Computed values

- Rb2NaZnCl5 (Cmc21): r2SCAN+rVV10 energy above the convex hull 59 meV/atom, cohesive energy 3.19 eV/atom, ρ_calc 2.92 g/cc
- SrMg3Cl8 (R-3m): r2SCAN+rVV10 Vzz(Sr) -7.13 ×10²¹ V/m², asymmetry parameter of the electric field gradient at Sr 0.00, modulus of the strontium nuclear quadrupole coupling e²Qq/h 52.6 MHz, highest-frequency Sr NQR line 8.76 MHz, Vzz(Mg) 0.30 ×10²¹ V/m², asymmetry parameter of the electric field gradient at Mg 0.14
- AgHg2NpO6 (P-1): r2SCAN+rVV10 shifted to the HSE06 gap long-wavelength index of refraction 2.40, electronic dielectric constant 5.78, optical constant n at 589 nm 2.54, long-wavelength birefringence 0.364, refractive-index anisotropy at 589 nm 0.465, energy at which direct absorption first reaches 1 per micrometre 1.87 eV
- LiFe(SeO3)2 (I-42d): r2SCAN+U m*_DOS (electrons) 18 m_0, effective density of states in the conduction band at room temperature 1.8e+21 cm⁻³, separation between the lowest conduction band and the next one of the same spin 0.00 eV, effective mass of holes 16 m_0, valence band DOS mass 14 m_0, hole effective density of states (Nv) at room temperature 1.3e+21 cm⁻³
- K2NaZnH5 (I4/mcm): r²SCAN conduction-band effective mass 0.54 m_0
- C24H20BNa (I-42m): r2SCAN+rVV10 modulus of elasticity in shear 5.6 GPa, Young's modulus E 14.4 GPa, Poisson ratio 0.29, ρ_calc 1.24 g/cc, K 11.5 GPa, elastic anisotropy (universal index) 0.75
- Pd5PtSn4 (Immm): r²SCAN unscreened plasma frequency 4.42 eV, square root of the mean-square Fermi velocity 6.94 ×10⁵ m/s, resistivity–mean free path product (ρλ) 18.2 ×10⁻¹⁶ Ω m², lowest Drude plasma frequency 4.05 eV, max. plasma freq. 4.83 eV, figure of merit ρλ along the optimal transport axis 15.6 ×10⁻¹⁶ Ω m²
- V3IrN (Cmcm): r²SCAN Vzz(N) 0.50 ×10²¹ V/m², asymmetry parameter of the electric field gradient at N 0.11, modulus of the nitrogen nuclear quadrupole coupling e²Qq/h 0.247 MHz, highest-frequency N NQR line 0.192 MHz
- BiO(NO3) (Pcca): r2SCAN shifted to the HSE06 gap + spin-orbit coupling energy at which direct absorption first reaches 1 per micrometre 3.66 eV, calculated optical absorption onset relative to Eg 0.16 eV, energy at which direct absorption first reaches 10 per micrometre 4.14 eV, direct optical absorption coefficient α at λ = 589 nm 0.00 per μm, theoretical maximum power conversion efficiency of a 0.5 μm thick solar cell from direct absorption 0.7 %
- C8H2O3Br2 (P-1): r2SCAN+rVV10 cell volume per atom 13.5 A^3/atom [experiment: volume 14.32 Å³/atom (297 K, diffraction)]
- MnPt6Cu (P4/mmm): r²SCAN calculated Eg^SOC 0.00 eV
- Sn3Br5Cl (Cmmm): r2SCAN+rVV10 formation energy per atom -0.83 eV/atom